## K2MnF4 in I4/mmm
PBEsol+U results
theoretical bandgap: 3.81 eV

## NbTaTiN3 in Imm2, biaxially strained by +2.4% in the (010) plane
r²SCAN results
mean atomic volume: 10.7 A^3/atom

## Hf2N2S in P6_3/mmc
PBE+SOC results
directional harmonic mean hole mass ⟨1/m_h*⟩⁻¹: 0.434 m₀

## La-123 (Cu3LaBa2O7), biaxially strained by -1.5% in the (001) plane
PET-OMat-S (machine-learned potential) results
strain energy per atom: 4.972 meV atom⁻¹
average in-plane stress (tensile positive): -3.847 GPa

## PdCo5 in P-3m1, uniaxially strained by -0.8% along [1-100]
PBEsol results
lattice parameter along the a axis: 2.516 angstrom
cell length c: 24.34 angstrom
mass per unit volume: 9.927 g/cc
average distance from each atom to its closest neighbor: 2.437 angstrom
shortest Pd–neighbor distance in the first coordination shell: 2.516 angstrom
distance from Pd to its farthest first-shell neighbor: 2.852 angstrom

## cubic KCdF3 in Pm-3m
r²SCAN results
mean atomic volume: 17.0 A^3/atom
observed: KCdF3 (Pnma): volume = 16.13 Å³/atom (diffraction)

## Zr2MoN3 in Immm
SevenNet-l3i5 (machine-learned potential) results
Hill-averaged shear modulus G_H: 91.69 GPa
modulus of elasticity (Hill average): 245.8 GPa
Poisson's ratio (Voigt–Reuss–Hill average): 0.341
polycrystalline longitudinal sound velocity: 7.091 km s⁻¹
transverse sound velocity v_t of the polycrystalline aggregate: 3.487 km s⁻¹
elastic Debye temperature θ_D: 512.6 K

## orthorhombic IrSi
AM05 results
density of states within about 0.4 eV of the Fermi energy: 0.387 states/eV per atom

## PbCsBrCl2 in P4/mmm, biaxially strained by -1% in the (100) plane
GLLB-SC results
effective mass of electrons: 0.25 m₀

## CdAgAuPd in R-3m, under 5 GPa pressure
r²SCAN results
theoretical bandgap: 0.00 eV

## Nb3N5 in Cmcm
PBE results
directional harmonic mean hole mass ⟨1/m_h*⟩⁻¹: 0.573 m₀

## ordered NiGe0.25Si0.75 in R3
RPBE results
formation enthalpy: -0.30 eV/atom

## Ti2Ni3PtSi2 in Pm, uniaxially strained by +1.2% along [001]
PBE results
mean atomic volume: 13.2 A^3/atom

## Ag2Na2SeTe in P4mm
PBE+D3 results
remark: doubtful: the gap is so narrow that the bands may be inverted
directional harmonic mean hole mass ⟨1/m_h*⟩⁻¹: 0.144 m₀

## VGaTe4 in P-6m2
PBE+D3(BJ) results
remark: doubtful: the cell's symmetry or starting geometry may have kept it from a lower structure
mean atomic volume: 25.0 A^3/atom

## GaSc5N6 in P-6m2
PET-OMAD-S (machine-learned potential) results
Hill-averaged shear modulus G_H: 73.94 GPa
modulus of elasticity (Hill average): 193.1 GPa
Poisson's ratio (Voigt–Reuss–Hill average): 0.306
polycrystalline longitudinal sound velocity: 8.034 km s⁻¹
transverse sound velocity v_t of the polycrystalline aggregate: 4.251 km s⁻¹
elastic Debye temperature θ_D: 604.7 K

## AlCo in P-6m2
revPBE results
magnetization M: 0.35 μ_B/atom

## ordered Bi2Se0.5Te2.5, nanosheet, uniaxial strain ε_xx = +2%, x ∥ shortest lattice vector
PET-OMAD-S (machine-learned potential) results
strain energy per atom: 1.601 meV atom⁻¹
in-plane uniaxial stress (+ tensile, − compressive): 0.802 N/m

## AgInCu2Au2 in I4mm
PBE results
mean atomic volume: 18.1 A^3/atom

## ordered Sn0.125Ge0.875 in Amm2
PET-MAD-S 1.6 (machine-learned potential) results
formation enthalpy: 0.14 eV/atom

## PdCo4Fe5 in P4/mmm, (001) biaxial strain, ε_∥ = +2%, ε_⊥ = 0
vdW-DF-C09 results
maximum local spin moment: 2.972 μB

## Ga2CuSn in Pmm2
PBEsol results
mean atomic volume: 17.9 A^3/atom

## GaInO3 in R-3, uniaxially strained by -1.6% along [1-100]
PBE results
mean atomic volume: 11.5 A^3/atom
observed: unstrained GaInO3 (P63/mmc): volume = 11.42 Å³/atom (diffraction)

## LiPbBi in F-43m
r²SCAN results
lowest optical-branch frequency at the BZ center (negative for an imaginary mode): 85.34 1/cm

## In2BAlN4 in Pm
PET-OMAD-S (machine-learned potential) results
mean atomic volume: 11.7 A^3/atom

## marcasite-type FeP2, (001) biaxial strain, ε_∥ = +4.5%, ε_⊥ = 0
MACE-MPA-0 (machine-learned potential) results
remark: without LO-TO splitting
maximum zone-center phonon frequency (no LO-TO splitting): 354 1/cm

## CoCr2AuO4 in C2/m
MACE-MPA-0 (machine-learned potential) results
lowest optical-branch frequency at the BZ center (negative for an imaginary mode): 61.08 1/cm

## MnSe2 in Pa-3, without spin polarization
PBE results
lattice parameter along the a axis: 5.864 angstrom
mass per unit volume: 7.013 g/cc
average distance from each atom to its closest neighbor: 2.425 angstrom

## Ruddlesden-Popper ZrSr2O4, under 8 GPa pressure
PBEsol results
mean atomic volume: 14.4 A^3/atom

## akimotoite (MgSiO3) in R-3
PBEsol results
bulk elastic modulus: 199 GPa
observed: bulk modulus = 212 GPa (ilmenite structure, 298 K, adiabatic)

## CuAu-I ordered In0.5Ga0.5As
PET-OMAD-S (machine-learned potential) results
lowest optical-branch frequency at the BZ center (negative for an imaginary mode): 53.70 1/cm

## AlIn5P5As in P3m1, uniaxially strained by +1.6% along [1-100]
GFN1-xTB (tight binding) results
mean atomic volume: 25.9 A^3/atom